Computed values

## CoCs2F6Li (R-3m)
DFT (r2SCAN) results
magnetization M: 0.40 Bohr magnetons per atom

## ClFe2P, two-dimensional crystal
DFT (PBEsol) results
magnetization M: 1.14 Bohr magnetons per atom

## Cr2PtSe2Te4 (P3m1)
HSEsol results
magnetization M: 0.59 Bohr magnetons per atom

## CoFeNiPd (Pmmm)
DFT (r2SCAN) results
magnetization M: 1.45 Bohr magnetons per atom
lab value: Fe0.25Co0.25Ni0.25Pd0.25 (alloy, Fm-3m): saturation moment per atom 1.478 μB (magnetization isotherm at 50 K)